According to DFT (r2SCAN), ordered In0.25Ga0.75P0.875As0.125 (No. 8) has a calculated widest gap near the Fermi level of 1.333 eV and a calculated gap between filled and empty levels of 1.333 eV.

According to M05, a neutral Li-on-Na antisite in NaLi2AcP2 (P-3m1) (54-atom cell) has a calculated widest gap near the Fermi level of 2.334 eV and a calculated gap between filled and empty levels of 2.334 eV.

At the DFT (r2SCAN) level, Ge at the Te position (Ge_Te) in B3 MgTe (1 of 16 replaced) shows a calculated widest gap near the Fermi level of 1.893 eV and a calculated gap between filled and empty levels of 0.000 eV. When undoped MgTe (F-43m) is measured, the band gap is 3.5 eV (quoted in the Experimental column of Table 1).

According to MS0, Pb6SnPTe6 (No. 1) (two widely spaced dopants) has a calculated widest gap near the Fermi level of 0.561 eV and a calculated gap between filled and empty levels of 0.000 eV.